Task: estimate the PET-MAD-S 1.6 (machine-learned potential) result for TaSi3C4 in P3m1, #156 (+1.5% uniaxial strain along [11-20]).
Answer: volume per atom 11.4 Å³ per atom

Task: estimate the revPBE+D3(BJ) result for tetragonal SiS2 in I-42d (-0.8% biaxial strain in the (001) plane) (remark: doubtful: it relaxed to a cell whose proportions differ from the given one's by over 8%).
Answer: volume per atom 19.8 Å³ per atom
As measured, unstrained SiS2 (I-42d) has a volume of 21.34 Å³/atom (diffraction).

Task: estimate the GGA-PBE result for Cu2InAlO4 in P2/m (-0.8% biaxial strain in the (001) plane).
Answer: CBM effective mass 0.54 mₑ

Q: What does GGA-PBEsol give for Al2CdSe2Te2 in C2, #5 (+1.5% biaxial strain in the (001) plane)?
A: The longest Al–neighbour distance in the first coordination sphere is 2.633 Å and the strain perpendicular to the (001) plane is -0.988 %.

Task: estimate the HSE06@PBE result for KH2PO3S in Cm, #8 (+3% biaxial strain in the (100) plane).
Answer: theoretical electronic band gap 5.86 eV

Task: estimate the WC result for Mn2CrTe3 in C2/m, #12 (remark: doubtful: it includes the strain energy of another functional's geometry).
Answer: formation energy per atom 0.13 eV atom⁻¹

Task: estimate the r2SCAN+rVV10 result for Nb2Hg in P63/mmc, #194.
Answer: density of electronic states g(E) within roughly 0.2 eV on either side of the Fermi level 0.536 states/eV per atom

Task: estimate the MACE-MPA-0 (machine-learned potential) result for In3ScO6 in P-3m1, #164.
Answer: bulk modulus B 147 GPa

Task: estimate the GGA-PBE result for In2Na2S3 in C2/m, #12 (-0.8% biaxial strain in the (010) plane).
Answer: a-axis length 6.885 Å, unit-cell parameter b 12.06 Å, c-axis lattice parameter 8.789 Å, D_calc 3.500 g cm⁻³, average nearest-neighbor distance 2.670 Å and distance from indium to the closest atom in its first coordination shell 2.530 Å

Q: What does GGA-PBEsol give for a sheet of WMoTe4 (+0.75% uniaxial strain in its plane, at right angles to a shortest lattice vector)?
A: The total energy per atom referenced to zero strain is 0.557 meV atom⁻¹ and the in-plane uniaxial stress (+ tensile, − compressive) is 0.668 N/m.

Q: What does r²SCAN give for GeSiCSn in R3m, #160?
A: The volume per atom is 18.6 Å³ per atom.

Task: estimate the GGA-PBE result for NiCo3Si8 in R-3m, #166 (+0.5% uniaxial strain along [11-20]).
Answer: volume per atom 12.9 Å³ per atom

Q: What does MACE-MPA-0 (machine-learned potential) give for VTaC2 in P4/mmm, #123?
A: The volume per atom is 10.2 Å³ per atom.

Q: What does MACE-MPA-0 (machine-learned potential) give for a 2D sheet of AlN (aluminum nitride)?
A: The frequency of the lowest Γ-point optical mode (negative values denote imaginary frequencies) is 333.5 cm⁻¹.

Q: What does rev-vdW-DF2 give for Pb3SnO4 in I4mm, #107 (+2.4% biaxial strain in the (001) plane)?
A: The total energy per atom referenced to zero strain is 7.632 meV atom⁻¹ and the ⟨σ_∥⟩ (tension positive) is 2.575 GPa.

Task: estimate the GGA-PBEsol result for hexagonal GaInO3 (-1.5% uniaxial strain along [0001]).
Answer: average transverse strain 0.493 %

Q: What does GGA-PBEsol give for GeSiC2 in P3m1 (remark: doubtful: the cell isn't fully relaxed)?
A: The density of electronic states g(E) within roughly 0.4 eV on either side of the Fermi level is 0.209 states/eV per atom.

Q: What does GGA-PBE give for hexagonal tantalum diboride (at 2 GPa)?
A: The volume per atom is 9.1 Å³ per atom.
Experimentally, TaB2 (P6/mmm) at ambient pressure has a volume of 8.98 Å³/atom (diffraction).

Q: What does GGA-PBEsol give for NiTi7Si8 in Pm, #6?
A: The formation energy per atom is -0.72 eV atom⁻¹.

Task: estimate the DFT-LDA result for spinel tin nitride (at 12 GPa).
Answer: CBM effective mass 0.16 mₑ

Task: estimate the GGA-PBEsol result for ZrHfPb2O6 in P4/mmm, #123 (remark: doubtful).
Answer: CBM effective mass 0.26 mₑ

Task: estimate the GGA-PBE result for LiSbZr2O6 in P4/mmm, #123 (remark: without LO-TO splitting).
Answer: highest optical phonon frequency at Γ 761 cm⁻¹

Task: estimate the GGA-PBE result for HgPt5P in P4/mmm, #123 (+3.6% biaxial strain in the (001) plane).
Answer: volume per atom 16.8 Å³ per atom

Q: What does GGA-PBE give for Hf2ZrTi2N5 in R-3m (+0.75% uniaxial strain along [0001])?
A: The average transverse strain is -0.216 %.